Simulation summary

crystal & symmetry & case & method & remark & result & expt. \\
\hline
ScSbS$_3$ & P2$_1$/m & - & BSE on r2SCAN & - & linear dichroism at the S 1s absorption edge 0.48 Mb; BSE core-exciton binding energy of the first S K-edge peak -0.4 eV & - \\
Rh2O3(II)-type gallium oxide & - & temperature: 300, grain: 20, mass of: Ga, mass: 102.9 & Boltzmann equation in r2SCAN, with Ga's mass set to 102.9 & - & coherence fraction κ$_C$/(κ$_P$ + κ$_C$) at 300 K from r2SCAN BTE calculations with one element's mass modified 7.00 %; four-phonon scattering fraction for heat-carrying modes at 300 K from the Boltzmann transport equation with r2SCAN and an altered atomic mass for one element 4.0 %; phonon mean free path at 50% cumulative lattice thermal conductivity at 300 K (BTE, r2SCAN, one element's mass changed) 39.7 nm; κ$_L$ along a at 300 K (BTE, r2SCAN, one element's mass modified) 8.76 W m⁻¹ K⁻¹; κ$_L$ along b at 300 K (r2SCAN, phonon BTE, modified mass for one element) 9.53 W m⁻¹ K⁻¹; κ$_L$ along c at 300 K (r2SCAN BTE, mass of one atomic species changed) 8.42 W m⁻¹ K⁻¹ & - \\
tricalcium aluminate & R$\bar{3}$m & - & r2SCAN+rVV10 & - & calculated E$_P$ at the smallest direct gap 0.00 eV & - \\
GeSi$_2$Se$_6$ & C2/c & - & AMSET without the carriers' screening of phonons (r2SCAN's bands fitted to HSE06's, with spin-orbit coupling) & - & relative contribution of polar optical phonons to hole scattering in the pure crystal at 600 K 93 %; best-to-worst-axis S²σ ratio at 600 K from AMSET, at the hole concentration that maximises the best-axis S²σ 2.7; maximum p-type power factor along the best axis at 600 K from AMSET 5.5 μW/(cm K²); hole conductivity σ$_p$ from AMSET (10¹⁹ holes/cm³, 600 K) 5 S/cm; AMSET carrier mobility at a p-type doping level of 10¹⁹ cm⁻³ and T = 600 K 3 cm2/V·s & - \\
Sc$_2$GeTe$_4$ & R$\bar{3}$m & - & r2SCANh & - & net spin moment 0.00 μB per atom & - \\
AgHg2GaS4 & Pmn21 & (010) surface & r2SCAN+rVV10 & - & surface energy σ 0.33 J/m2 & - \\
Er$_3$AlC(210) surface & Pm$\bar{3}$m & - & r2SCAN meta-GGA & - & surface energy σ 1.66 J/m2 & - \\
Sr$_3$TiO$_5$ & I4/mcm & - & r2SCAN meta-GGA & - & net spin moment 0.00 μB per atom & - \\
orthorhombic strontium zirconate & Pnma & - & HSE06 hybrid DFT & - & calculated lowest direct bandgap 5.36 eV; density 5.46 g/cm3; decomposition energy (negative if stable) -35 meV/atom & density = 5.48 g/cm³ \\
hexalithium uranate & R$\bar{3}$m & - & r2SCAN meta-GGA & - & density 4.20 g/cm3; decomposition energy (negative if stable) -25 meV/atom; atomisation energy per atom 5.03 eV atom⁻¹ & - \\
double perovskite Sr$_2$CaUO$_6$ & - & - & r2SCAN meta-GGA & - & lattice thermal conductivity along the most conductive direction at 300 K (r2SCAN) 3.23 W m⁻¹ K⁻¹ & - \\
Y$_4$Mg$_3$Sn & R$\bar{3}$m & - & r2SCAN meta-GGA & - & net spin moment 0.00 μB per atom & - \\
MgAg$_3$Ga & P2$_1$/c & - & r2SCAN meta-GGA & - & bulk modulus B$_0$ 83 GPa & - \\
scheelite-type neodymium arsenate & - & - & r2SCAN meta-GGA & - & volume 12.7 Å³/atom & - \\
SrLaNiRuO$_6$ & Pc & - & r2SCAN+DMFT at 600 K with no U on the anions, paramagnetic, at long wavelengths & - & long-wavelength refractive index from DMFT 2.779 & - \\
Ba2NdSbO6 & R-3 & - & HSE06 hybrid DFT & 4f levels left out & calculated bandgap 5.81 eV & - \\
ZnBeSi$_2$N$_4$ & Pc & temperature: 300, grain: 50 & r2SCAN meta-GGA & - & lattice thermal conductivity along [001] at 300 K obtained by solving the BTE with r2SCAN force constants 40.44 W m⁻¹ K⁻¹; r2SCAN lattice thermal conductivity for 50 nm grains normalized to the bulk value at 300 K 25.7 % & - \\
Gd$_3$MgO & Pm$\bar{3}$m & - & r2SCAN meta-GGA & - & density 7.29 g/cm3; decomposition energy (negative if stable) 24 meV/atom; atomisation energy per atom 4.58 eV atom⁻¹; D(E$_F$) 0.65 per eV per atom & - \\
Na$_4$TeO$_5$ & P$\bar{1}$ & - & HSE06 hybrid DFT & - & calculated lowest direct bandgap 4.16 eV & - \\
Na$_2$ZnGeO$_4$ & Pc & - & r2SCAN meta-GGA & - & maximum thickness-mode coupling k_t² for longitudinal bulk acoustic waves 12.3 %; highest longitudinal piezoelectric charge constant 16.9 pC/N; e$_{33}$,max 0.95 C/m²; maximum effective transverse piezoelectric coefficient e$_{31}$,f 1.13 C/m²; maximum longitudinal piezoelectric voltage coefficient 206.0 mV m/N; maximum piezoelectric energy-harvesting FOM (e$_{31}$,f)²/(ε_0ε_r) 19.0 GPa & - \\
Ag2BeGeO4 & I-4 & - & HSE06 hybrid DFT & - & volume 11.9 Å³/atom & - \\
Ti6InBi & Pm-3 & (201) surface & r2SCAN meta-GGA & - & surface energy σ 1.58 J/m2 & - \\
TlAsO2 & Cc & - & DD-r2SCANH with spin-orbit coupling & - & calculated bandgap 3.75 eV & - \\
Hg$_3$BeSe$_4$ & I$\bar{4}$2m & temperature: 300 & HSE06 hybrid DFT & - & lattice thermal conductivity along the c axis at 300 K (BTE, HSE06) 0.98 W m⁻¹ K⁻¹ & - \\
Cu$_3$MgV$_4$O$_{14}$ & P1 & - & r2SCAN+U & the magnetic order is undecided & net spin moment 0.05 μB per atom & - \\
KP & P212121 & - & AMSET without the carriers' screening of phonons (r2SCAN's bands fitted to HSE06's, with spin-orbit coupling) & - & relative contribution of polar optical phonons to hole scattering in the pure crystal at 600 K 97 %; best-to-worst-axis S²σ ratio at 600 K from AMSET, at the hole concentration that maximises the best-axis S²σ 15.3; maximum p-type power factor along the best axis at 600 K from AMSET 8.5 μW/(cm K²); hole conductivity σ$_p$ from AMSET (10¹⁹ holes/cm³, 600 K) 4 S/cm; AMSET carrier mobility at a p-type doping level of 10¹⁹ cm⁻³ and T = 600 K 2 cm2/V·s & - \\
alpha-Sr$_2$VO$_4$ & - & - & r2SCAN meta-GGA & - & reflectance difference between polarizations at 633 nm 6 points; average interband ε$_2$ from 800 to 2500 nm 0.1; mean absorption cross section per unit volume of a small sphere in water at wavelengths from 700 to 1350 nm 9.5 μm² per μm³; mean absorption cross section per unit volume of a small sphere in water at wavelengths from 400 to 700 nm 3.7 μm² per μm³ & - \\
LaInS$_3$ & Pnma & temperature: 300 & HSE06 hybrid DFT & - & lattice thermal conductivity along the c axis at 300 K (BTE, HSE06) 1.62 W m⁻¹ K⁻¹ & - \\
HgGeSe(100) surface & P2$_1$/m & - & r2SCAN+rVV10 & - & vacuum work function 4.32 eV & - \\
Cu$_6$MoO$_8$ & Pm$\bar{3}$ & - & r2SCAN meta-GGA & - & bulk modulus B$_0$ 168 GPa & - \\
tin disulfide & Fd$\bar{3}$m & - & r2SCAN meta-GGA & - & aa component of the lattice thermal conductivity tensor at 300 K (BTE with r2SCAN force constants) 6.53 W m⁻¹ K⁻¹; κ$_{lat}$,b (300 K, BTE, r2SCAN) 6.53 W m⁻¹ K⁻¹; lattice thermal conductivity along [001] at 300 K obtained by solving the BTE with r2SCAN force constants 6.53 W m⁻¹ K⁻¹; phonon mean free path at 50% cumulative lattice thermal conductivity at 300 K (BTE, r2SCAN) 108.2 nm; lattice contribution to the thermal conductivity at 300 K (directional average, single isotope per element, r2SCAN + BTE) 6.66 W m⁻¹ K⁻¹; four-phonon scattering fraction for heat-carrying modes at 300 K from the Boltzmann transport equation with r2SCAN 3.5 % & SnS2 (P-3m1): thermal conductivity = 3.45 W/(m K) (nanostructure, 16 nm, in the basal plane, 295 K, microfabricated thermoelectric measurement platform) \\
SrYScTe4 & P2/m & - & HSE06 hybrid DFT & - & net spin moment 0.00 μB per atom & - \\